Simulation summary

formula	symmetry	method	cell volume per atom [Å³ per atom]	experiment
pyrophyllite dehydroxylate (Al2Si4O11)	-	SevenNet-l3i5+D3(BJ) (machine-learned potential)	13.1	volume = 13.06 Å³/atom (diffraction)
trigonal BiSF	P3m1, trigonal	rev-vdW-DF2	20.4	-
orthorhombic Nb2WVS8	Pmm2, orthorhombic	rVV10	19.3	-
orthorhombic CaInBr3	Cmcm, orthorhombic	PET-OMat-S (machine-learned potential)	34.1	-
monoclinic Ba2Cd2P2BrCl	Pm, monoclinic	rev-vdW-DF2	30.1	-
triclinic PdSi3P2	P1, triclinic	HISS	16.8	-
orthorhombic MnFe3Ni8	Fmmm, orthorhombic	MEAM (force field)	11.4	-
triclinic Cu4Ge2S2TeSe3	P1, triclinic	r2SCAN meta-GGA	21.3	-